Calculated properties

orthorhombic MoReS4 (Pmma, orthorhombic) by optB88-vdW => average volume per atom 18.2 A^3/atom
hexagonal ordered Hf0.5Zr0.5 (P-6m2, hexagonal), (11-20) facet, 8.0 Å film by DFT (PBE) (remark: doubtful) => near-Fermi-level density of states (DOS, window half-width ≈ 0.2 eV) 0.941 states/eV per atom
NiSi2 (Fm-3m), As substituting for Si, 1 in 16 by r2SCAN meta-GGA => near-Fermi-level density of states (DOS, window half-width ≈ 0.4 eV) 0.266 states/eV per atom
cubic AgCl6CsRbSb (F-43m, cubic) by DFT (PBEsol) => shear sound speed (polycrystalline) 1.655 km s⁻¹, Debye temperature (elastic) 179.9 K
Au (I4/mmm), Li substituting for Au, under +1.6% of biaxial strain in the (001) plane, 1 in 27 by DFT (PBEsol) => substitutional energy -1.35 eV
orthorhombic C3Ta2V (Immm, orthorhombic) by PET-OMat-S (machine-learned potential) => heat of formation -0.56 eV per atom
rhombohedral ordered PbS0.5Se0.5 (R-3m, rhombohedral), Li(i)⁰, 28-atom cell by DFT (PBEsol) => computed gap between the highest occupied and lowest unoccupied levels 0.000 eV, computed width of the largest electronic gap close to E_F 0.253 eV [measured: undoped PbS0.5Se0.5 (alloy, Fm-3m): band gap = 0.33 eV (300 K)]
tetragonal S2Si, (110) facet, 6.0 Å film by PBE+D3(BJ) => VBM depth below vacuum 6.75 eV
monoclinic ordered Ge0.2Si0.8 (C2/m, monoclinic), (100) facet, 11.3 Å film, hydrogen-capped by DFT (PBE) => computed lowest direct bandgap 1.175 eV
monoclinic ordered In0.5Al0.5P0.5As0.5 (Pm, monoclinic), (010) facet, 10.2 Å film by DFT (PBEsol) => mean NN distance 2.432 Å, slab thickness between the outermost nuclei 8.684 Å, smallest interatomic separation 2.334 Å
wurtzite MgSe, (10-10) facet, 18.3 Å film by DFT (PBEsol) => mean NN distance 2.537 Å, slab thickness between the outermost nuclei 16.23 Å, smallest interatomic separation 2.448 Å
Mo3Te2Se4, sheet by DFT (PBEsol) => electron affinity (EA) 3.74 eV